* beta-InSe: DFT-LDA mean atomic volume 28.4 A^3/atom
* rock-salt HfN (Fm-3m), Nb_Hf defect, site fraction 1/27: DFT (PBEsol) (remark: doubtful) substitution energy 1.36 eV
* BCa2Si3 (R32): DFT (PBE) density of states N(E) averaged over approximately EF ± 0.4 eV 0.281 states/eV per atom
* 1T-Te2Ti: MACE-MPA-0 (machine-learned potential) (remark: doubtful: it includes the strain energy of another functional's geometry) formation energy -0.72 eV per atom; vs experiment: formation enthalpy = -50.9 kcal/mol
* MoNbS4 (Pmma), Ta_Nb defect, site fraction 1/4: PET-OMat-S (machine-learned potential) (remark: doubtful: it includes the strain energy of another functional's geometry) substitution energy -0.10 eV
* CIY (C2/m), 2D sheet, 1-layer: r²SCAN+D3(BJ) calculated bandgap 0.00 eV; vs experiment: bulk CIY (C2/m): band gap = 0 eV (a metal, no gap)
* CuO (P4_2/mmc), N_O defect, dopant: N, 12.5%: DFT-LDA density of states N(E) averaged over approximately EF ± 0.4 eV 0.504 states/eV per atom
* FeHf5Sb2Sc (Amm2): DFT (PBE) mean atomic volume 20.9 A^3/atom